cubic SrAg₅ (F4̄3m, cubic) / PBEsol / volume: 20.1 Å³/atom [measured: SrAg5 (P6/mmm): volume 21.47 Å³/atom (diffraction)]
trigonal Ti₃Te₅Se (P31m, trigonal) / rVV10 / bulk modulus: 33 GPa